Computed values

Within r²SCAN+D3(BJ), a (100) slab of Al2 In1 Sb3 (space group Imm2) (slab thickness = 8.9 Å) is found to have an ionization potential (IP) of 5.01 eV.
The (110) surface of β-cristobalite SiO2 (space group I-42d) (8.9 Å film) was studied in revPBE+D3(BJ), where its ionization potential (IP) equals 8.07 eV. As measured, SiO2 (amorphous) has an ionisation energy of 9.4 eV.
Within HSE06@PBE, a thin (110)-oriented layer of PbSe (lead monoselenide) (≈9 Å thick, Pb → Ge substitution at the outermost Pb sites) is found to have an ionization potential (IP) of 5.54 eV.
Within r²SCAN+D3(BJ), a 2D slab of GaS (gallium monosulfide) (space group R-3m) (3 ML) is found to have an ionization potential (IP) of 6.04 eV. Measurements on GaS (P63/mmc) find an ionisation energy of 6.5 eV (ultraviolet photoemission in ultrahigh vacuum).
A (100) slab of Mg2 N4 Si1 Sn1 (space group I-4) (slab thickness = 11.8 Å) was studied in DFT-PBEsol, where its ionization potential (IP) equals 5.27 eV.
Within DFT-r2SCAN, the (001) surface of HfVO4 (space group P21/c) (15.3 Å film) is found to have an ionization potential (IP) of 4.47 eV.
A 2D slab of molysite (iron trichloride) (number of layers: 1) was studied in rVV10 (remark: not the ground state), where its ionization potential (IP) equals 7.26 eV.
Within DFT-PBE, a (110) slab of AlN (aluminium nitride) (space group F-43m) (slab thickness = 9.3 Å) is found to have an ionization potential (IP) of 5.67 eV. Experimentally, AlN (P63mc) has an ionisation energy of 9.5 eV (air-exposed epitaxial film, unchanged after sputter and anneal, synchrotron ARUPS).
The (010) surface of GaAlP2 (space group Pmc21) (6.7 Å film) was studied in HSE06@PBE, where its ionization potential (IP) equals 5.96 eV.
Within DFT-HSE06, a thin (11-20)-oriented layer of C1 Mg2 O1 Sr1 (~8 Å thick, indexed on the ordered crystal's axes, outermost Sr replaced by Ba) (remark: doubtful: the step to a band edge, which was taken from another method's bands, may not hold here) is found to have an ionization potential (IP) of 2.81 eV.
Within DFT-HSE06, a (11-20) slab of Hg1 Te2 Zn1 (space group R3m) (slab thickness = 8.9 Å) is found to have an ionization potential (IP) of 5.53 eV.
Within vdW-DF-C09, a 2D slab of Mo1 Se4 W1 (space group C2/m) (2 ML) is found to have an ionization potential (IP) of 5.33 eV.
A (010) slab of Ge1 O4 Sn1 (space group Cmmm) (slab thickness = 6.6 Å) was studied in DFT-r2SCAN, where its ionization potential (IP) equals 8.06 eV.
A (001) slab of cotunnite-type barium difluoride (slab thickness = 12.0 Å) was studied in DFT-PBE, where its ionization potential (IP) equals 6.84 eV.
Within DFT-r2SCAN, a (001) slab of IrSi (iridium monosilicide) (space group P2_13) (slab thickness = 4.7 Å) is found to have an ionization potential (IP) of 4.85 eV.
Within HSE06@PBE, a (100) slab of Cs1 In1 Se3 (space group P2_1/c) (slab thickness = 8.0 Å) is found to have an ionization potential (IP) of 5.32 eV.
A (110) slab of zinc blende SnGe (11.0 Å thick hydrogen-passivated film) was studied in DFT-PBE, where its ionization potential (IP) equals 4.48 eV.
Within WC, a 2D slab of Ag1 Bi1 Cl1 P1 (at an in-plane biaxial strain of +1%) (remark: doubtful) is found to have an ionization potential (IP) of 4.04 eV.
A 2D slab of Bi1 In1 Sb2 Te6 (space group Cm) (2 ML) was studied in DFT (LDA) (remark: doubtful), where its ionization potential (IP) equals 5.28 eV.
Neutral antisite S on the Te sublattice in a sheet of S1 Te2 Y2 (35 atoms per supercell) was studied in DFT-PBE, where its ionization potential (IP) equals 5.78 eV.
Within DFT-r2SCAN, a (11-20) slab of Ag1 Cl2 Li1 (space group R3m) (slab thickness = 6.0 Å) is found to have an ionization potential (IP) of 6.65 eV.
Within DFT (LDA), the (001) surface of diamond-cubic Ge (space group Fd-3m) (7.1 Å film, hydrogen-capped) is found to have an ionization potential (IP) of 4.99 eV.
Within PW91, a (11-20) slab of Föppl-structure dilithium peroxide (slab thickness = 4.7 Å) is found to have an ionization potential (IP) of 4.43 eV.
A (010) slab of LaTaO4 (lanthanum orthotantalate) (space group C2/c) (slab thickness = 17.1 Å) was studied in DFT-PBEsol, where its ionization potential (IP) equals 6.90 eV.